Calculated properties

Sc2OsIn in Fm-3m was studied in PBEsol with the coupling to phonons, where its Sommerfeld constant γ equals 7.05 mJ/(mol K²).
Sc2TcCu in P4/mmm was studied in phonons alone in r2SCAN, at 300 K, where its electron λ_mfp(300 K) equals 7.3 nm.
Within DFT-r2SCAN, lithium sodium sulfate in #159 is found to have a magnetization M of 0.00 Bohr magnetons per atom.
Within DFT-r2SCAN, hafnium indium carbide MAX phase is found to have a magnetization M of 0.00 Bohr magnetons per atom.
In experiments on LaGaO3 (Pnma), the volume is 11.74 Å³/atom (diffraction). Within DFT-HSE06, orthorhombic LaGaO3 in Pnma is found to have an average volume per atom of 11.8 Å³ per atom.
ordered Ga₀.₇₅Al₀.₂₅Sb in #121 was studied in r2SCAN+rVV10 with independent particles and HSE06's gap, where absorption reaches 1 per μm (remark: by direct transitions alone, 0.15 eV above the indirect gap), where its E(α = 1 μm⁻¹) equals 1.22 eV.
Within DFT-r2SCAN, Ba₂O₄Rh in #139 is found to have a density ρ of 6.86 g cm⁻³, an energy above the convex hull of competing phases of 10 meV atom⁻¹, a cohesive energy of the solid of 5.13 eV atom⁻¹ and a D(E_F) of 0.40 per eV per atom.
Li2AgFeF6 in R3 was studied in r2SCANh, where its calculated band gap equals 3.07 eV.
Within BEEF-vdW, C₃Ca₃S in #39 is found to have an average volume per atom of 17.4 Å³ per atom.
La₂O₆SnZn in #14 was studied in DFT-r2SCAN, where its hole effective mass in the lightest direction equals 0.84 mₑ, its hole effective mass in the heaviest direction equals 4.31 mₑ, its hole DOS mass equals 2.29 mₑ, its separation ΔE between the top valence band and the next lower band at the hole band edge equals 0.09 eV, its minimum VB1–VB2 splitting over states near the VBM equals 0.00 eV and its absolute VBM offset between spin channels equals 0.00 eV.
BrCaCl₂In in #63 was studied in DFT-HSE06, where its calculated minimum vertical gap between the valence and conduction bands equals 4.05 eV.
Within r2SCAN+rVV10, orthorhombic perovskite barium zirconium sulfide is found to have a hole effective mass in the heaviest direction of 1.82 mₑ, a separation ΔE between the top valence band and the next lower band at the hole band edge of 0.03 eV, a minimum interband spacing to the next-higher band over near-edge electron states of 0.02 eV, a minimum VB1–VB2 splitting over states near the VBM of 0.00 eV, a splitting between the spin-up and spin-down conduction band minima of 0.00 eV and an absolute VBM offset between spin channels of 0.00 eV.
CrF₅Li₂ in #12 was studied in r2SCAN+U, where its average volume per atom equals 11.2 Å³ per atom.
ordered LaIn₀.₂₅Al₀.₇₅ in #38 was studied in anisotropic Eliashberg theory in PBEsol, where its superconducting critical temperature T_c (anisotropic Migdal–Eliashberg) equals 0.0 K.
Within DFT-PBEsol, Hf3Si2 in P4/mbm is found to have a PBEsol temperature derivative of pressure at constant volume and 300 K of 3.23 MPa/K and an absolute value of the mean linear thermal expansion coefficient at 300 K (PBEsol) of 7.3 ppm/°C.
Within DFT-r2SCAN, CaZn₂ in #191 is found to have a flat-surface absorptance averaged over the solar spectrum of 23 %, a plasmonic quality factor −ε_1/ε_2 at 555 nm of 1.84, a reflectance (555 nm) of 67 %, a visible light transmission (VLT) at 10 nm film thickness of 48 %, a reflectance difference between polarizations at 555 nm of 54 points and an ω_p,mid/ω_p,max (principal values) of 1.
SrMo2O6 in Fm-3m was studied in DFT-r2SCAN, where its magnetization M equals 0.00 Bohr magnetons per atom.
Within r2SCAN, for the best-conducting or the mean polarisation, GeLi₃ in #225 is found to have an energy ħω_pl of the lowest plasma resonance (highest-conductivity or mean polarisation) of 2.34 eV.
Within G0W0@r2SCAN, before the exciton, Cs₂Nb₃O₁₂Tc in #160 is found to have a calculated E_g (G0W0, no excitonic correction) of 2.88 eV.
In₇Nb₃Pd₈ in #123 was studied in DFT-r2SCAN, where its spectral bandwidth of optical hyperbolicity equals 0.00 eV, its chroma equals 4, its CIELAB L* equals 76, its a* (redness/greenness) equals 3, its CIE b* equals 2 and its minimum ħω_p over polarizations equals 3.24 eV.
HgSn2Br6 in C2/m was studied in r2SCAN+rVV10, where its E_form equals -0.73 eV atom⁻¹.
Within DFT-r2SCAN, WC-type hafnium monosulfide in #187 is found to have a plasmonic quality factor −ε_1/ε_2 at 633 nm of 0.00, a reflectance (633 nm) of 51 %, a visible light transmission (VLT) at 10 nm film thickness of 23 %, a reflectance difference between polarizations at 633 nm of 5 points, an avg. imaginary dielectric constant from band-to-band transitions (800–2500 nm) of 14.4 and a volume-normalized absorption cross-section of a small spherical particle in water, averaged over λ = 700–1350 nm of 2.9 μm² per μm³.
Br₃GeIRb₂ in #8 was studied in DFT-r2SCAN, where its electronic part of the relative permittivity (ε_el) equals 4.10, its lowest zone-center optical phonon frequency equals 30 1/cm, its top of the phonon spectrum at Γ with the LO–TO correction applied equals 188 1/cm and its average frequency of the IR-active modes equals 57 1/cm.
Tl2NiSiS4 in I4/mcm was studied in r2SCAN+rVV10, where its E_form equals -0.60 eV atom⁻¹.
Within DFT-r2SCAN, Au₄CsTh in #191 is found to have an E_form of -0.57 eV atom⁻¹.
Within PBEsol with the coupling to phonons, CuLa₂Si₃ in #187 is found to have a Sommerfeld constant γ of 10.98 mJ/(mol K²).
Within DFT-r2SCAN, ordered Na₀.₅Li₀.₅BaF₃ in #225 is found to have an E_form of -3.70 eV atom⁻¹.
Within r2SCAN+D4, Li₃N₉Ti₄ in #12 is found to have a calculated band gap of 1.46 eV.
In₃Li₂ in #129 was studied in DFT-r2SCAN, where its magnetization M equals 0.00 Bohr magnetons per atom.
Within DFT-PBEsol, AlC₂ScTa₂ in #194 is found to have an average volume per atom of 13.6 Å³ per atom.
H₄Li₄Pd in #166 was studied in DFT-r2SCAN, where its magnetization M equals 0.00 Bohr magnetons per atom.
La₃N₆Ti₂ in #139 was studied in DFT-r2SCAN, where its room-temperature resistivity equals 61.6 μΩ·cm.